Computed values

Calculations on the titanium tin boride Ti₃Sn₂B₄ [P6̄m2] with PBE yield a volume of 12.9 Å³ per atom.
Calculations on B₂SO₆ [C2] with r2SCAN yield an energy of formation of -1.88 eV per atom.
With HSE06, we obtain for RbAl(SeO4)2 [P-1] a computed band gap of 5.65 eV.
With r2SCAN, we obtain for LaPd₃Al₂ intermetallic [P6mm] a density of 7.70 g/cm³, a cohesive energy of 4.81 eV/atom and a states at Fermi level of 0.51 per eV per atom.
With r2SCAN+U+rVV10, we obtain for the rubidium iron chloride RbFeCl₃ [C2/c] a density of 3.26 g/cm³ and an energy above competing phases of -18 meV/atom.
Calculations on the silver selenide Ag₂Se [P2₁2₁2₁] with PBE yield a volume of 20.6 Å³ per atom. Experiment gives it a volume of 19.80 Å³/atom (diffraction).
With r2SCAN, we obtain for PdBi intermetallic [P6₃/mmc] a width of the middle 80% of the filled Pd d states of 2.92 eV.
Calculations on the gadolinium aluminum oxide GdAlO₃ [R3̄c] with r2SCAN yield a largest atomic moment of 6.87 μB, a magnetisation of 0.00 T and a lead of parallel spins over the best other order of -2 meV per magnetic atom. In experiments on GdAlO3 (Pnma), the ordered moment is 6.1 μB (for Gd, below 0.83 of the Néel temperature, neutron diffraction).